crystal  symmetry  system  method  remark  result  lab value
Ga3PAsSb  Cm  (010) surface, 4.1 Å film  PBEsol  -  average nearest-neighbour interatomic distance 2.372 Å; slab thickness between the outermost nuclei 3.045 Å; minimum nearest-neighbour distance 2.292 Å  -
NiAs-type PtSb  P63/mmc  -  PBE  -  mean atomic volume 21 Å3/atom  volume 20.10 Å³/atom (diffraction)
GeO<sub>8</sub>SiSn<sub>2</sub> (010) surface  Cmm2  9.6 Å thin film  SCAN  doubtful: it includes the strain energy of another functional's geometry  surface energy per unit area 1.3 J/m^2  -
ordered Sn<sub>0.375</sub>Si<sub>0.125</sub>Ge<sub>0.5</sub>  Cm  Al atom occupying a Sn lattice site (site 1 of 3), substitution level 1/12  PET-MAD-S 1.6 (machine-learned potential)  -  ΔE<sub>sub</sub> -0.1 eV  -
AlB<sub>2</sub>N<sub>3</sub> (100) surface  I-4m2  4.1 Å thin film  PBE  -  ionisation energy 5.2 eV  -
ordered HgSe<sub>0.5</sub>Te<sub>0.5</sub> (11-20) surface  P3m1  9.1 Å thin film  r²SCAN  -  CBM depth below vacuum 4.6 eV  -
Al<sub>3</sub>GaIn<sub>2</sub>O<sub>12</sub>Y<sub>2</sub>  R3  -  PBE  doubtful: it includes the strain energy of another functional's geometry  excess enthalpy over a mechanical mixture of R3 YInGa<sub>2</sub>O<sub>6</sub> and R3 YInAl<sub>2</sub>O<sub>6</sub> -0.113 meV atom⁻¹  -
NiAs-type CrTe  P63/mmc  (11-20) surface, 4.0 Å film  PBEsol  -  electronic density of states near the Fermi level (within about 0.4 eV) 0.883 states/eV per atom; spin polarisation near the Fermi level 26.66 %; highest spin moment of any atom 3.121 μ_B  -
NTa  -  (11-20)-oriented film, approx. thickness 10 Å, Mo instead of the outermost Ta  SCAN  -  electronic density of states near the Fermi level (within about 0.2 eV) 0.451 states/eV per atom  -
BN  P-6m2  sheet, 3 layers  rev-vdW-DF2  -  electron band mass 0.52 m0  -
BiSb<sub>3</sub>Se<sub>2</sub>Te<sub>4</sub>  Pm  -  PBE+D3(BJ)  -  calculated band gap 0.2 eV  -
MoNbW  P3m1  Ag atom occupying a Mo lattice site, 25% Ag-doped  PBEsol  -  electronic density of states near the Fermi level (within about 0.4 eV) 0.721 states/eV per atom  -